Computed values

Measurements on AgInSe2 (I-42d) find a highest zone-centre phonon of 219 cm⁻¹ (single crystal, polarised far-infrared reflectivity at room temperature). Within MACE-MPA-0 (machine-learned potential), trigonal AgInSe2 (silver indium selenide) (space group No. 156) (remark: without LO-TO splitting) is found to have a highest optical phonon frequency at Γ of 203 cm-1. Within r2SCAN meta-GGA, orthorhombic PtPdAgMg intermetallic (space group No. 47) is found to have a calculated band gap of 0.00 eV. hexagonal WPt5 intermetallic (space group No. 189) was studied in r2SCAN meta-GGA, where its average volume per atom equals 15.3 A^3/atom. orthorhombic CdAlB4 (cadmium aluminum boride) (space group No. 71) (with the lattice vectors of MgAlB4) was studied in r2SCAN meta-GGA, where its DOS within ~0.2 eV of EF equals 0.120 states/eV per atom, its Drude ħω_p (rms average over x, y and z) equals 7.435 eV and its direction-averaged ρλ equals 11.47 10⁻¹⁶ Ω m². Within r2SCAN meta-GGA, rhombohedral Mg2In3GaO8 (magnesium indium gallium oxide) (space group No. 166) ((11-20) in-plane biaxial strain of -3.6%) is found to have an εzz (z normal to the (11-20) plane) of 3.293 %. orthorhombic MoCoRh5Ga intermetallic (space group No. 47) was studied in r2SCAN meta-GGA, where its enthalpy of formation equals -0.24 eV per atom. Within r2SCAN meta-GGA, orthorhombic Y2AuAg intermetallic (space group No. 38) is found to have an enthalpy of formation of -0.65 eV per atom. orthorhombic BAlAs2 (space group No. 25) ((001) in-plane biaxial strain of -3%) was studied in SCAN+rVV10, where its average volume per atom equals 17.2 A^3/atom. Within PBEsol+U, Be4ZnSe5 (space group R3m) is found to have an average volume per atom of 18.0 A^3/atom. Within r²SCAN+D3(BJ), trigonal Na2ThBr6 (sodium thorium bromide) (space group No. 162) is found to have an enthalpy of formation of -2.09 eV per atom. Within N12, Re2MoS5Te (space group P3m1) is found to have a magnetization M of 0.05 Bohr magnetons per atom. Experimentally, SiO2 (phase not stated) has a band gap of 9.0 eV (300 K). orthorhombic SiO2 (space group No. 33) was studied in DSH, where its calculated band gap equals 10.89 eV. monoclinic ordered AlSe0.25S0.75 (space group No. 8) was studied in MACE-MPA-0+D3(BJ) (machine-learned potential), where its average volume per atom equals 22.3 A^3/atom. Within DFT-LDA, orthorhombic Mg2InHf3Ir6 intermetallic (space group No. 71) is found to have a DOS within ~0.4 eV of EF of 0.275 states/eV per atom. Within DFT (PBEsol), MgGeP2 (space group I-42d) (-1% biaxial strain in the (100) plane) is found to have an average volume per atom of 21.7 A^3/atom. rhombohedral LiTaSe3 (lithium tantalum selenide) (space group No. 161) was studied in DFT (PBEsol), where its harmonic average of the effective mass of holes over crystal directions equals 0.323 mₑ, its modulus of rigidity (Hill average) equals 21.97 GPa, its modulus of elasticity (Hill average) equals 57.76 GPa, its C11 equals 84.56 GPa, its C12 equals 27.96 GPa and its C13 equals 37.44 GPa.